CaEuAs2 (P63/mmc) by r2SCAN meta-GGA => largest atomic moment 6.73 μB, magnetisation 0.00 T, size of the spin polarisation at Fermi level 0.0 %, lead of parallel spins over the best other order -7 meV per magnetic atom
Al4GeO8 (C2/m) by HSE06 hybrid DFT => volume 9.9 Å³ per atom
Na3CsO2 (P-3m1) by r²SCAN+rVV10 => magnetic moment 0.00 μB per atom
ZnBa2Sb2 (Ibam) by r²SCAN+rVV10 => volume 35.5 Å³ per atom; vs experimental value: volume 35.37 Å³/atom (200 K, diffraction)
BeBa2H6 (Fm-3m) by r²SCANh => magnetic moment 0.00 μB per atom
LuSb3O8 (C2) by HSE06 hybrid DFT => calculated least direct gap 4.25 eV
CrMn3PN5 (P2_1) by HSE06 hybrid DFT => band gap by HSE06 0.83 eV
potassium tin iodide (R-3) by r2SCAN meta-GGA => formation energy -0.98 eV per atom
Au4K3 (R-3m) by r2SCAN meta-GGA => magnetic moment 0.00 μB per atom
ZnPtC2N2 (I4/mmm) by r2SCAN meta-GGA => volume 14.9 Å³ per atom
PbPt6PdRu2 (I4/mmm) by r2SCAN meta-GGA (remark: the magnetic order is undecided) => largest atomic moment 0.47 μB, magnetisation 0.11 T, size of the spin polarisation at Fermi level 8 %, lead of parallel spins over the best other order 0.8 meV per magnetic atom
Fe2MnC (Pnma) by r2SCAN meta-GGA => largest atomic moment 2.83 μB, magnetisation 2.22 T, size of the spin polarisation at Fermi level 9 %, lead of parallel spins over the best other order 52 meV per magnetic atom
SnCs2TeS2 (C2/m) by a fit to the RPA's screening (on r²SCAN's bands) => inverse range of the screening 1.13 Å⁻¹
Cu2Mn3F10 (P-1) by r²SCAN+U => formation energy -2.47 eV per atom
PbCu2Zr2 (P4/mbm) by r2SCAN meta-GGA => volume 18.5 Å³ per atom
sodium lanthanum titanate (R32) by r²SCAN+rVV10 => volume 11.4 Å³ per atom
MgBiF7 (Imma) by r2SCAN meta-GGA => density 4.16 g/cm³, cohesive energy 3.71 eV/atom
CuK4O4 (Cm) by r2SCAN meta-GGA => volume 17.7 Å³ per atom
ScCd2AgTe4 (R3m) by r2SCAN meta-GGA => magnetic moment 0.00 μB per atom
KNbWO6 (P3) by r2SCAN meta-GGA => electronic permittivity by r2SCAN 3.55
Co3MnSc2 (R-3m), double counting: fixed, kelvin: 600 by PBEsol+DMFT at 600 K with a fixed double counting, paramagnetic => paramagnet's gap by DMFT 0.0 eV, paramagnet's largest lasting local moment along one axis by DMFT 2.5 μB, largest instantaneous local moment along one axis by DMFT 2.99 μB
La2Os2I (P63/mmc) by r²SCAN+rVV10 => density 9.09 g/cm³, energy above competing phases -42 meV/atom, cohesive energy 6.03 eV/atom, states at Fermi level 0.89 per eV per atom
InFe13Pr6 (I4/mcm) by r2SCAN meta-GGA (remark: 4f moments left out; the magnetic order is undecided) => largest atomic moment 2.90 μB, magnetisation 0.00 T, size of the spin polarisation at Fermi level 0.0 %, lead of parallel spins over the best other order -1 meV per magnetic atom
rhombohedral graphite (C) (R-3m) by r²SCAN+D3 => formation energy 0.00 eV per atom; vs experimental value: C (diamond, Fd-3m): formation enthalpy 1.9 kJ/mol, or 0.0197 eV/atom (298 K, calorimetry)
SmCu2O4 (C2/c) by DFT (PBE) (remark: 4f levels left out) => calculated band gap 0.00 eV
Zr2NiS4 (C2/m) by r2SCAN meta-GGA => formation energy -1.48 eV per atom
Ba5Pt2Bi (I4/mcm) by r2SCAN meta-GGA => formation energy -0.85 eV per atom
Mn3Fe2F12 (P2) by PBE0 => band gap by PBE0 3.85 eV
MoCr9Tl2S16 (P-1) by r2SCAN meta-GGA => formation energy -0.98 eV per atom
NaAgCrO4 (Cmcm) by r²SCAN+rVV10 => volume 13.3 Å³ per atom
Cs3AsF6 (C2/m) by the learned potential PET-MAD, at its own relaxed structure and not DFT's => volume, as a learned potential alone relaxes it 22.56 Å³ per atom, formation energy, as a learned potential alone relaxes it -2.644 eV per atom, energy above rivals, as a learned potential alone relaxes it 75 meV per atom
TiAs2S5 (C2) by r²SCAN+rVV10 => calculated excess of a free layer's least direct gap over its band gap 0.00 eV, depth of a free layer's highest filled level below the vacuum's 5.75 eV, step in the vacuum level across a free layer 0.00 eV, calculated excess of a free layer's band gap over the crystal's 0.30 eV, net moment of a free layer 0 μB per nm²